ZrGeO4 (I41/a) by r²SCAN -> formation energy -2.8 eV/atom
AgCu2AuSn2 (I4mm, tetragonal), shear strain of +5.4% between the [110] and [001] directions by LDA -> electronic density of states near the Fermi level (within about 0.2 eV) 0.317 states/eV per atom
LiTiPdGa (F-43m, cubic) by LDA -> formation energy -0.6 eV/atom
L10 CoPt, +1.2% uniaxial deformation along [110] by BEEF-vdW -> volume per atom 14 A^3/atom; vs experimental value: unstrained CoPt (P4/mmm): volume = 13.34 Å³/atom (diffraction)
Ba2AuInO4 (P4/mmm, tetragonal) by MACE-MPA-0 (machine-learned potential) -> formation energy -2.0 eV/atom
Ba3SSe2 (P-3m1, trigonal) by WC -> hole eff. mass (directional harmonic avg.) 0.467 m₀
YZr2Ni (P4mm, tetragonal) by PBEsol -> electronic density of states near the Fermi level (within about 0.2 eV) 1.026 states/eV per atom, avg. Fermi velocity vF 2.906 10⁵ m/s, Hill shear modulus 37.08 GPa, modulus of elasticity (Hill average) 97.30 GPa, single-crystal elastic constant C11 162.0 GPa, single-crystal elastic constant C12 43.81 GPa
LaNbO4 (P2_1/c, monoclinic) by r²SCAN -> volume per atom 14 A^3/atom; vs experimental value: LaNbO4 (C2/c): volume = 13.95 Å³/atom (diffraction)
SnGe5S2Te4 (Cm) by HSE06 -> computed smallest direct gap 0.784 eV
La2InSi (Fm-3m, cubic) by PBEsol -> electronic density of states near the Fermi level (within about 0.2 eV) 0.882 states/eV per atom, avg. Fermi velocity vF 3.815 10⁵ m/s, polarization-averaged intraband plasma energy 4.156 eV, ρ × λ (directional average) 14.90 10⁻¹⁶ Ω m²
RbInBr3 (Imm2) by r²SCAN -> total (electronic + ionic) dielectric constant 6
Sn3Ge2 (R3m, rhombohedral) by PET-OMAD-S (machine-learned potential) -> K0 46 GPa
SrZnO2 (R-3m, rhombohedral), (10-10) biaxial strain, ε = +2% by PBEsol -> softest optical mode frequency at q = 0 (negative if unstable) 114.6 1/cm, average ε∞ 3.438, directionally averaged long-wavelength refractive index 1.854
Ca3SbBrCl2 (P4/mmm, tetragonal) by DD-r2SCANH -> computed smallest direct gap 3.388 eV
Sr6AsN (C2/m, monoclinic), -3% uniaxial deformation along [100] by HSE06 -> softest optical mode frequency at q = 0 (negative if unstable) 51.82 1/cm
MnP2 (P6/mmm, hexagonal) by RPA@PBEsol (remark: not the ground state; doubtful: it includes the strain energy of another functional's geometry) -> formation energy 0.4 eV/atom